DFT results

* AuAgPd2In2 (No. 187): PET-OMat-S (machine-learned potential) C44 6.31 GPa, VRH Poisson's ratio 0.439, aggregate compressional wave velocity V_P 3.255 km s⁻¹, transverse wave speed c_T in a polycrystalline solid 1.075 km s⁻¹, Debye temperature derived from elastic moduli 138.2 K
* antifluorite Li2Te: PBE+D3(BJ) C44 23.27 GPa, VRH Poisson's ratio 0.229, aggregate compressional wave velocity V_P 3.929 km s⁻¹, transverse wave speed c_T in a polycrystalline solid 2.330 km s⁻¹, Debye temperature derived from elastic moduli 277.0 K
* YCu2PS2 (I4/mmm): MACE-MPA-0 (machine-learned potential) C44 4.33 GPa, VRH Poisson's ratio 0.374
* In4As3Sb (No. 156): PBE C44 18.82 GPa
* Li2MnV3O8 (No. 160): PET-OMat-S (machine-learned potential) C44 29.25 GPa, VRH Poisson's ratio 0.365, aggregate compressional wave velocity V_P 6.425 km s⁻¹, transverse wave speed c_T in a polycrystalline solid 2.959 km s⁻¹, Debye temperature derived from elastic moduli 448.6 K
* rock-salt ScSb (No. 225): RPBE C44 23.14 GPa
* In3AlP2Sb2 (No. 160): PBEsol C44 22.69 GPa, VRH Poisson's ratio 0.303, empirical-model Hv 3.679 GPa, aggregate compressional wave velocity V_P 4.183 km s⁻¹, transverse wave speed c_T in a polycrystalline solid 2.222 km s⁻¹, Debye temperature derived from elastic moduli 242.1 K
* CeFeRuP2 (No. 119): PET-OMat-S (machine-learned potential) C44 94.15 GPa
* Ge5SnN8 (No. 82): SevenNet-l3i5+D3(BJ) (machine-learned potential) C44 118.6 GPa
* RuCo2MnNi4 (No. 115): PET-OMat-S (machine-learned potential) C44 123.5 GPa, VRH Poisson's ratio 0.287, aggregate compressional wave velocity V_P 5.513 km s⁻¹, transverse wave speed c_T in a polycrystalline solid 3.012 km s⁻¹, Debye temperature derived from elastic moduli 442.9 K
* Ce2YLuO6 (No. 156): SevenNet-l3i5 (machine-learned potential) C44 63.09 GPa
* Al3Ta3N8 (R-3m): PET-OMAD-S (machine-learned potential) C44 92.93 GPa
* Pb4Ga (No. 139): PBE C44 13.84 GPa
* Hg3ZnSSe3 (No. 160): PBE (remark: doubtful) C44 12.96 GPa, VRH Poisson's ratio 0.350, aggregate compressional wave velocity V_P 3.125 km s⁻¹, transverse wave speed c_T in a polycrystalline solid 1.501 km s⁻¹, Debye temperature derived from elastic moduli 165.9 K
* Pt (Fm-3m): LAK C44 30.91 GPa, VRH Poisson's ratio 0.431, aggregate compressional wave velocity V_P 3.509 km s⁻¹, transverse wave speed c_T in a polycrystalline solid 1.225 km s⁻¹, Debye temperature derived from elastic moduli 164.3 K [experiment: C44 73.4 GPa (single crystal, 300 K, inelastic X-ray scattering), Poisson's ratio 0.39 (fcc, 293 K), longitudinal speed of sound 3.96 km/s (polycrystal, 293 K), transverse speed of sound 1730 m/s (293 K), Debye temperature 240 K (fcc)]
* Li2TaNbO6 (No. 148): PET-OMat-S (machine-learned potential) C44 113.5 GPa, VRH Poisson's ratio 0.220, aggregate compressional wave velocity V_P 6.779 km s⁻¹, transverse wave speed c_T in a polycrystalline solid 4.063 km s⁻¹, Debye temperature derived from elastic moduli 602.5 K
* B2NP (No. 187): MACE-MPA-0+D3(BJ) (machine-learned potential) C44 10.62 GPa, VRH Poisson's ratio 0.316
* SnHgSeTe (No. 160): PET-OMAD-S (machine-learned potential) C44 12.94 GPa, VRH Poisson's ratio 0.394, aggregate compressional wave velocity V_P 2.953 km s⁻¹, transverse wave speed c_T in a polycrystalline solid 1.237 km s⁻¹, Debye temperature derived from elastic moduli 139.9 K
* Al5P4As (I-4): PET-OMAD-S (machine-learned potential) C44 54.08 GPa, VRH Poisson's ratio 0.278, empirical-model Hv 6.223 GPa, aggregate compressional wave velocity V_P 7.117 km s⁻¹, transverse wave speed c_T in a polycrystalline solid 3.944 km s⁻¹, Debye temperature derived from elastic moduli 474.7 K
* body-centered tetragonal ZnO: PET-MAD-S 1.6 (machine-learned potential) C44 32.94 GPa, VRH Poisson's ratio 0.384, aggregate compressional wave velocity V_P 5.782 km s⁻¹, transverse wave speed c_T in a polycrystalline solid 2.505 km s⁻¹, Debye temperature derived from elastic moduli 364.9 K [experiment: ZnO (P63mc): Poisson's ratio 0.345 (isotropic average of measured elastic constants), transverse speed of sound 2.84 km/s (Voigt-Reuss-Hill average of measured elastic constants), Debye temperature 415 K; ZnO (zincite, P63mc): longitudinal speed of sound 6.4 km/s]
* Ba3TiSn2O9 (No. 164): SevenNet-l3i5 (machine-learned potential) C44 89.36 GPa
* Pb2SbF (No. 123): SevenNet-0 (machine-learned potential) C44 11.72 GPa, VRH Poisson's ratio 0.378, aggregate compressional wave velocity V_P 2.777 km s⁻¹, transverse wave speed c_T in a polycrystalline solid 1.232 km s⁻¹, Debye temperature derived from elastic moduli 135.7 K
* CdSnSTe (No. 160): PET-OMat-S (machine-learned potential) C44 12.29 GPa, VRH Poisson's ratio 0.337, aggregate compressional wave velocity V_P 2.629 km s⁻¹, transverse wave speed c_T in a polycrystalline solid 1.303 km s⁻¹, Debye temperature derived from elastic moduli 136.4 K
* Sc2AlN3 (P-3m1): SevenNet-l3i5 (machine-learned potential) C44 104.1 GPa, VRH Poisson's ratio 0.281, aggregate compressional wave velocity V_P 9.031 km s⁻¹, transverse wave speed c_T in a polycrystalline solid 4.980 km s⁻¹, Debye temperature derived from elastic moduli 755.7 K